First-principles data

PBEsol run on Ba2GeSe4 [Ama2], ε_biax = -2.4% in the (001) plane, all other strains zero (remark: without LO-TO splitting) finished: maximum zone-center phonon frequency (no LO-TO splitting) = 275 cm⁻¹
r2SCAN run on Ba5SSe4 [Immm], +1.6% uniaxial strain along [010] finished: calculated minimum direct band gap = 2.534 eV
rSCAN run on NbSrNO2 [P4mm] finished: calculated E_gap = 2.2 eV; vs expt.: NbSrNO2 (alloy, I4/mcm): band gap 1.9 eV (optical absorption edge)
MACE-MPA-0 (machine-learned potential) run on PtV4 [C2/m] finished: incompressibility = 211 GPa
PBEsol run on Ca4GeSe5 [I4] finished: hole effective mass (harmonic mean over directions) = 0.518 m_e, modulus of rigidity (Hill average) = 32.95 GPa, Young's modulus (Voigt–Reuss–Hill average) = 81.22 GPa, c11 = 113.5 GPa, c12 = 26.91 GPa
r2SCAN+SOC run on Ag2LaSrSi2 [P-3m1] finished: formation enthalpy = -0.5 eV per atom
optB88-vdW run on MoY3O6 [R-3] finished: largest atomic spin magnetic moment = 0.000 μB
r2SCAN run on HfScCu [P4/mmm] finished: average volume per atom = 19 Å^3/atom
PET-OMAD-S (machine-learned potential) run on ordered BaTe0.6S0.2Se0.2 [Cm], [001], [010] shear strain component = +1.8% finished: min. optical phonon freq. at Γ (imag. as negative) = 44.18 cm⁻¹
mTASK run on ordered Sr0.25Ba0.75S [R-3m] finished: CBM effective mass = 0.47 m_e
LDA run on NaGeAs [R3m] finished: average volume per atom = 23 Å^3/atom
r2SCAN run on Ag2Hf [P4/nmm] (remark: doubtful) finished: electronic density of states near the Fermi level (within about 0.2 eV) = 0.341 states/eV per atom
OFR2 run on TiCrSi3C5 [P3m1] finished: magnetic moment = 0.2 μB per atom
PBEsol run on In3Sc2La [P4/mmm] finished: electronic density of states near the Fermi level (within about 0.4 eV) = 0.762 states/eV per atom
PBEsol+SOC run on In4Co2Fe [I4/mmm] (remark: doubtful) finished: calculated E_gap = 0.0 eV
r2SCAN+D3(BJ) run on ScSbO4 [I41/a] finished: formation enthalpy = -2.5 eV per atom
AM05 run on ordered Mg0.5Cd0.5S0.5Se0.5 [P3m1] finished: CBM effective mass = 0.17 m_e
r2SCAN run on MgCs2I3Cl [Immm] finished: min. optical phonon freq. at Γ (imag. as negative) = 27.05 cm⁻¹, relative permittivity εr (electronic contribution, averaged over directions) = 3.081, long-wavelength index of refraction (isotropic average) = 1.755
r2SCAN run on Be4AgLiNa2Sb4 [C2/m] (remark: doubtful: this method may have relaxed the cell to another structure than the given one) finished: average volume per atom = 21 Å^3/atom
PET-OMat-S (machine-learned potential) run on SnGe2Te3 [Cm] finished: formation enthalpy = -0.2 eV per atom
HSE06 run on Cd3LiRbO4 [Cm] finished: a = 12.01 Å, unit-cell parameter b = 3.682 Å, lattice parameter c = 8.703 Å, theoretical density = 5.841 g/cm3, mean NN distance = 2.180 Å, conventional unit cell angle β = 133.2 °
MS2 run on NbTiSi3C5 [P3m1] finished: electronic density of states near the Fermi level (within about 0.2 eV) = 0.393 states/eV per atom
HSE06 run on Zn2GaGe [R3m] finished: electronic density of states near the Fermi level (within about 0.2 eV) = 0.321 states/eV per atom, avg. Fermi velocity vF = 12.48 10⁵ m/s
PBEsol run on RuLaBa2O6 [R-3], uniaxial [11-20] strain of -1% (remark: not the ground state; without LO-TO splitting) finished: maximum zone-center phonon frequency (no LO-TO splitting) = 729 cm⁻¹